DFT results

Calculations on nickel germanide (space group P213) with MACE-MPA-0 (machine-learned potential) yield a volume of 13 Å³/atom. In the lab, NiGe (Pnma) shows a volume of 13.40 Å³/atom (diffraction). Calculations on ordered Ta0.8Nb0.2C (space group R-3m) with DFT (PBE) yield a volume of 11 Å³/atom. Calculations on WNb5 (space group P2/m) with MACE-MPA-0 (machine-learned potential) yield a volume of 18 Å³/atom. Calculations on ordered Hf0.5Zr0.25Ti0.25Si (space group Pm) (-1.5% biaxial strain in the (100) plane) with PET-OMAD-S (machine-learned potential) yield a volume of 16 Å³/atom. Calculations on HfSn3O8 (space group P2/m) with MACE-MPA-0 (machine-learned potential) yield a volume of 13 Å³/atom. Calculations on ice VIII (water) with SevenNet-0+D3(BJ) (machine-learned potential) yield a volume of 6 Å³/atom. When it is measured, the volume is 6.20 Å³/atom (diffraction). Calculations on Li6SbBi (space group R-3m) (-0.5% biaxial strain in the (0001) plane) with DFT (PBEsol) yield a volume of 18 Å³/atom. Calculations on NdIrGe3 (space group I4mm) with DFT (PBEsol) yield a volume of 19 Å³/atom. With DFT (PBE), we obtain for palladium a volume of 15 Å³/atom. Measurements on it find a volume of 14.71 Å³/atom (diffraction). Calculations on ordered InP0.4Sb0.6 (space group R3m) (-2.25% biaxial strain in the (11-20) plane) with PET-MAD-S 1.6+D3(BJ) (machine-learned potential) yield a volume of 30 Å³/atom. With DFT (PBE), we obtain for HfCoNiSi2 (space group I-4m2) a volume of 14 Å³/atom. Calculations on CuAu-ordered GaP0.5As0.5 (space group P-4m2) (+0.8% biaxial strain in the (001) plane) with DFT (PBE) yield a volume of 22 Å³/atom. With DFT (PBE), we obtain for ordered InP0.2As0.4Sb0.4 (space group Imm2) a volume of 32 Å³/atom. With SevenNet-l3i5 (machine-learned potential), we obtain for ordered ScIn0.5Al0.5O3 (space group R3) a volume of 11 Å³/atom. With SevenNet-0 (machine-learned potential), we obtain for IrNi (space group R-3m) a volume of 13 Å³/atom. With MACE-MPA-0 (machine-learned potential), we obtain for PdCoSi4 (space group R-3m) a volume of 14 Å³/atom.